{"formula": "YScP2", "sg": "R-3m", "xc": "r²SCAN", "mean atomic volume [Å³ per atom]": 20.9}
{"formula": "Au7Cu", "sg": "Fm-3m", "xc": "r²SCAN", "mean atomic volume [Å³ per atom]": 16.9}
{"formula": "Al5P4Sb", "sg": "I-4", "case": "-4.5% (001) biaxial strain", "xc": "TPSS", "mean atomic volume [Å³ per atom]": 21.1}
{"formula": "TiMoVCrC2", "sg": "P4mm", "xc": "vdW-DF3-opt1", "density of states within about 0.2 eV of the Fermi energy [states/eV per atom]": 0.461}
{"formula": "HfZrO2", "sg": "P321", "xc": "r²SCAN", "density of states within about 0.4 eV of the Fermi energy [states/eV per atom]": 0.042, "maximum phonon frequency at Γ (simulation cell) [cm⁻¹]": 549.1, "excess enthalpy over a mechanical mixture of P-62m ZrO and P-62m HfO [meV/atom]": 1.873}
{"formula": "ClF3", "sg": "Cmc21", "xc": "MACE-MPA-0+D3(BJ) (machine-learned potential)", "remark": "doubtful: it relaxed to a cell whose proportions differ from the given one's by over 8%", "mean atomic volume [Å³ per atom]": 16.3, "experimental value": "ClF3 (P21/c): volume 16.09 Å³/atom (diffraction)"}
{"formula": "TaRh2Al3", "sg": "P4mm", "xc": "MACE-MPA-0 (machine-learned potential)", "formation energy [eV per atom]": -0.67}
{"formula": "K2TiH6", "sg": "P-62m", "case": "fixed K2HfH6 cell", "xc": "HLE16", "calculated band gap [eV]": 2.73}
{"formula": "V6AlGe", "sg": "Pm-3", "xc": "LDA", "remark": "doubtful: it includes the strain energy of another functional's geometry", "formation energy [eV per atom]": -0.24}
{"formula": "SrCdZn2Si2", "sg": "P-3m1", "xc": "PET-OMat-S (machine-learned potential)", "frequency of the lowest Γ-point optical mode (negative values denote imaginary frequencies) [cm⁻¹]": 65.23}
{"formula": "Na2MgSiTe4", "sg": "I-42m", "xc": "MACE-MPA-0 (machine-learned potential)", "stiffness matrix element C11 [GPa]": 23.48, "stiffness matrix element C12 [GPa]": 23.52, "stiffness matrix element C13 [GPa]": 13.05, "stiffness matrix element C33 [GPa]": 63.14, "stiffness matrix element C44 [GPa]": 8.08}
{"formula": "HgCdS2", "sg": "Cm", "xc": "PBEsol", "mean atomic volume [Å³ per atom]": 25.0}
{"formula": "Ti5CrSe6", "sg": "P-31m", "xc": "PBEsol+SOC", "density of states within about 0.4 eV of the Fermi energy [states/eV per atom]": 0.782, "largest local magnetic moment (spin contribution) [Bohr magnetons]": 2.667, "maximum on-site orbital magnetic moment (absolute value) [Bohr magnetons]": 0.013}
{"formula": "BaVNiAs2", "sg": "I-4m2", "case": "fixed BaVNiP2 cell", "xc": "r²SCAN", "density of states within about 0.2 eV of the Fermi energy [states/eV per atom]": 0.394, "spin polarization near the Fermi level [%]": 42.44, "largest local magnetic moment (spin contribution) [Bohr magnetons]": 1.418}
{"formula": "Pt3Cu5", "sg": "R-3m", "xc": "r²SCAN", "average nearest-neighbor distance [Å]": 2.622, "cell parameter a [Å]": 5.362, "c-axis lattice parameter [Å]": 12.70, "average distance from the Cu site to its 12 nearest neighbors [Å]": 2.651}
{"formula": "NiZnF4", "sg": "I-4", "xc": "PBEsol", "largest local magnetic moment (spin contribution) [Bohr magnetons]": 1.623}